Ru2Cu3 intermetallic (space group R-3m, No. 166) by SevenNet-l3i5 (machine-learned potential) -> volume per atom 13.0 Å3/atom
yttrium nitride (space group P63/mmc, No. 194), initial structure: NiAs type by GGA-PBE -> theoretical band gap E_g 0.28 eV; vs expt.: YN (Fm-3m): band gap = 1.5 eV
TiW intermetallic (space group Pm-3m, No. 221), (001) plane strained biaxially by +0.5% by GGA-PBEsol -> DOS within ~0.2 eV of E_F 1.623 states/eV per atom, avg. Fermi velocity v_F 4.568 10⁵ m/s, E(ε) − E(0) 0.605 meV per atom, ⟨σ_∥⟩ (tension positive) 1.091 GPa
ZnB4In (space group Pmmm, No. 47) by r²SCAN -> DOS within ~0.2 eV of E_F 0.143 states/eV per atom
silica (space group I4/mmm, No. 139), -3% uniaxial deformation along [100] by PET-OMAD-S (machine-learned potential) -> E(ε) − E(0) 0.350 meV per atom, tension-positive uniaxial stress -0.403 GPa
Fe2IrNi5 intermetallic (space group I4/mmm, No. 139), under 8 GPa pressure by GGA-PBE -> total magnetic moment per atom 1.15 μ_B/atom
cubic SRO by MACE-MPA-0 (machine-learned potential) (remark: without LO-TO splitting) -> maximum zone-center phonon frequency (no LO-TO splitting) 568 cm-1
cesium palladium fluoride Cs2PdF6 (space group Fm-3m, No. 225), uniaxially strained by +2% along [111], zero transverse strain by r²SCAN (remark: doubtful) -> directional harmonic mean hole mass ⟨1/m_h*⟩⁻¹ 6.160 m0, E(ε) − E(0) 0.038 meV per atom
cubic indium oxide by GGA-PBE -> lattice parameter a 10.27 angstrom, density 6.809 g cm⁻³, mean NN distance 2.165 angstrom, smallest separation between any indium atom and another atom 2.160 angstrom; vs expt.: a = 10.14 Å (cubic), density = 7.179 g/cm³ (D5_3)
face-centered cubic titanium, under 2 GPa pressure by r²SCAN -> volume per atom 17.1 Å3/atom; vs expt.: Ti (P63/mmc) at ambient pressure: volume = 17.66 Å³/atom (diffraction)
NaCl-type yttrium monoselenide by WC -> DOS within ~0.2 eV of E_F 0.517 states/eV per atom, avg. Fermi velocity v_F 8.163 10⁵ m/s
niobium tungsten silicide NbWSi4 (space group C2/m, No. 12), -1.5% uniaxial deformation along [010] by GGA-PBE -> DOS within ~0.2 eV of E_F 0.273 states/eV per atom, E(ε) − E(0) 2.474 meV per atom, tension-positive uniaxial stress -3.498 GPa
tungsten molybdenum sulfide WMo3S8 (space group Pmm2, No. 25) by HSE06@PBE -> theoretical band gap E_g 1.27 eV
NbAl5 intermetallic (space group P6322, No. 182), uniaxially strained by +1.6% along [0001], zero transverse strain by AM05 -> E(ε) − E(0) 2.272 meV per atom, tension-positive uniaxial stress 3.119 GPa
C, sheet, +1% uniaxial strain in its plane, at right angles to a shortest lattice vector by r²SCAN (remark: without LO-TO splitting) -> maximum zone-center phonon frequency (no LO-TO splitting) 1591 cm-1
Fe2PtCo intermetallic (space group Pmmm, No. 47) by GGA-PBE -> total magnetic moment per atom 1.82 μ_B/atom